PBEsol gives Al3Ni2 (R-3m) a lattice constant a of 2.746 Å, a lattice constant c of 29.79 Å, a density of 5.078 g/cm³, a mean distance to the nearest neighbour of 2.459 Å and a shortest distance between two atoms of 2.453 Å. When Al3Ni2 (hexagonal, P-3m1) is measured, the density is 4.76 g/cm³. PBEsol gives ordered Sc0.8In0.2N (C2/m) a lattice constant a of 10.54 Å, a lattice constant b of 3.193 Å, a lattice constant c of 7.790 Å, a density of 5.299 g/cm³, a mean distance to the nearest neighbour of 2.208 Å and a β of the conventional cell of 119.3 °. PBE+D3(BJ) predicts that TiSnS2Se2 (P2/m) has a lattice constant a of 5.791 Å, a lattice constant b of 3.564 Å and a lattice constant c of 6.384 Å. PBEsol predicts that Ta2NbC3 (I4/mmm) has a lattice constant a of 3.139 Å and a lattice constant c of 13.35 Å. PBEsol predicts that Zn_{Cu} in NiAs-type SnCu (on 1 of 16 sublattice sites) has a lattice constant a of 4.133 Å, a lattice constant c of 5.002 Å, a mean distance from the doped site to its 8 nearest neighbours of 2.698 Å and a change in volume per atom of 0.875 %. LDA gives 4H-Ag (P63/mmc) a lattice constant a of 2.833 Å and a lattice constant c of 9.248 Å. Experiment gives Ag (P63/mmc) a = 2.886, c = 10 Å (diffraction). PBEsol gives CuPt-ordered InAs0.5Sb0.5 a lattice constant a of 4.459 Å and a lattice constant c of 21.89 Å. PBE predicts that Bi3Sb5 (R3m) has a lattice constant a of 8.926 Å and a lattice constant c of 11.79 Å. PBEsol gives Sn (P63/mmc) a lattice constant a of 4.618 Å, a lattice constant c of 15.09 Å, a density of 5.657 g/cm³, a mean distance to the nearest neighbour of 2.824 Å and a shortest distance between two atoms other than H of 2.822 Å. When Sn (I41/amd) is measured, the density is 7.2984 g/cm³ (293 K). PBEsol predicts that ZrO2 (P42/nmc) has a lattice constant a of 3.582 Å, a lattice constant c of 5.172 Å, a density of 6.167 g/cm³, a mean distance to the nearest neighbour of 2.073 Å and a shortest distance between two atoms of 2.073 Å. Experiment gives it a = 5.11 Å (tetragonal, face-centred fluorite-type cell) and a density of 6.1 g/cm³ (tetragonal). PBEsol gives HfTaCN (P1) a lattice constant a of 3.098 Å, a lattice constant b of 5.395 Å and a lattice constant c of 8.205 Å. PBE gives Ag_{In} in HgIn (R-3m) (on 1 of 16 sublattice sites) a lattice constant a of 3.632 Å, a lattice constant c of 14.14 Å, a mean distance from the doped site to its 6 nearest neighbours of 3.071 Å and a change in volume per atom of -0.430 %. PBE gives Y_{Zn} (site 5 of 6) in ordered Cd0.25Zn0.75O (Cm) (on 1 of 12 sublattice sites) a lattice constant a of 12.41 Å, a lattice constant b of 3.398 Å, a lattice constant c of 11.87 Å, a mean distance from the doped site to its 4 nearest neighbours of 2.168 Å and a change in volume per atom of 2.760 %. PBE gives HfPtSi (F-43m) a lattice constant a of 6.105 Å. PBE predicts that Hf_{Ca} (14-fold site) in Ca2CdGe (Fmmm) (Hf doping level: 12.5%) has a lattice constant a of 8.114 Å, a lattice constant b of 9.766 Å, a lattice constant c of 10.03 Å, a mean distance from the doped site to its 14 nearest neighbours of 3.333 Å and a change in volume per atom of -3.699 %. PBE predicts that ordered TiSi0.5Ge0.5 (C2/m) has a lattice constant a of 4.448 Å, a lattice constant b of 3.681 Å, a lattice constant c of 7.585 Å, a density of 5.276 g/cm³, a mean distance to the nearest neighbour of 2.615 Å and a β of the conventional cell of 95.27 °. PBEsol predicts that Pb_{In} in ordered In0.5Al0.5As0.5Sb0.5 (P3m1) (on 1 of 9 sublattice sites) has a lattice constant a of 4.340 Å, a lattice constant c of 7.093 Å, a mean distance from the doped site to its 4 nearest neighbours of 2.821 Å and a change in volume per atom of 1.075 %. LDA predicts that Si_{N} (site 1 of 3) in Al2NP (P3m1) (on 1 of 9 sublattice sites) has a lattice constant a of 3.470 Å, a lattice constant c of 17.50 Å, a mean distance from the doped site to its 4 nearest neighbours of 2.387 Å and a change in volume per atom of 3.507 %. PBEsol gives Al2B3N4P (Cm) a lattice constant a of 9.216 Å, a lattice constant b of 2.899 Å and a lattice constant c of 7.234 Å. r2SCAN predicts that ordered Sn0.5Si0.5O2 (Cmmm) has a lattice constant a of 6.255 Å, a lattice constant b of 6.426 Å and a lattice constant c of 2.950 Å. r2SCAN predicts that BaLi2GeS4 (I-42m) has a lattice constant a of 6.666 Å and a lattice constant c of 8.142 Å. Experiment gives it a = 6.638, c = 8.033 Å (tetragonal). PBEsol predicts that Ga3PAsSb (P3m1) has a lattice constant a of 4.058 Å, a lattice constant c of 9.964 Å, a density of 5.104 g/cm³, a mean distance to the nearest neighbour of 2.438 Å and a shortest distance between two atoms of 2.346 Å. r2SCAN predicts that Hg substituting for Zn in rutile ZnF2 (P42/mnm) (1 in 16) has a lattice constant a of 4.739 Å, a lattice constant c of 3.160 Å, a mean distance from the doped site to its 6 nearest neighbours of 2.261 Å and a change in volume per atom of 2.525 %. PBE predicts that Mo2N (P63/mmc) has a lattice constant a of 2.871 Å, a lattice constant c of 10.22 Å, a density of 9.377 g/cm³, a mean distance to the nearest neighbour of 2.172 Å and a shortest distance between two atoms of 2.172 Å. As measured, Mo2N (fcc, Fm-3m) has a density of 9.46 g/cm³.